First-principles data

KMo2F7 [I4/mmm]
functional: r²SCAN+U
net magnetic moment μ: 0.0 μ_B/atom

Li3SbSe4 [P-42m]
functional: hybrid DFT (HSE06)
net magnetic moment μ: 0.0 μ_B/atom

TlTaSe3 [Cmc21]
functional: r²SCAN+rVV10
net magnetic moment μ: 0.0 μ_B/atom

triclinic iron vanadate [P-1]
functional: r²SCAN+U
net magnetic moment μ: 0.0 μ_B/atom

Ti3RhPd2Si3 [Amm2]
functional: DFT (r2SCAN)
net magnetic moment μ: 0.0 μ_B/atom

tetragonal barium tetrafluorostannate
functional: r²SCAN+rVV10
net magnetic moment μ: 0.0 μ_B/atom

ZnOsS3 [Pmc21]
functional: DFT (r2SCAN)
net magnetic moment μ: 0.0 μ_B/atom

Fe4CoB2P [I4/mcm]
functional: DFT (r2SCAN)
net magnetic moment μ: 1.2 μ_B/atom
measured: Fe4CoB2P (alloy, tetragonal Cr5B3 type, I4/mcm): saturation moment per atom 0.8387 μB (5 K, SQUID magnetometry)

CsClO3 [P213]
functional: DFT-PBE
net magnetic moment μ: 0.0 μ_B/atom

K3Mn2Cl7 [I4/mmm]
functional: r²SCAN+U+rVV10
net magnetic moment μ: 0.0 μ_B/atom

ZnMn2O3 [I-4m2]
functional: DFT (r2SCAN)
net magnetic moment μ: 0.0 μ_B/atom

Pr2PdTiO6 [P21/c]
functional: DFT (r2SCAN)
remark: 4f moments left out
net magnetic moment μ: 0.0 μ_B/atom

La2SbO2 [I4/mmm]
functional: hybrid DFT (HSE06)
net magnetic moment μ: 0.0 μ_B/atom

UBeSi [P63/mmc]
functional: DFT-PBE
net magnetic moment μ: 0.7 μ_B/atom

potassium tetrafluoroargentate(III) [I4/mcm]
functional: hybrid DFT (HSE06)
net magnetic moment μ: 0.0 μ_B/atom

Rb2NaOsO6 [Fmm2]
functional: DFT (r2SCAN)
net magnetic moment μ: 0.0 μ_B/atom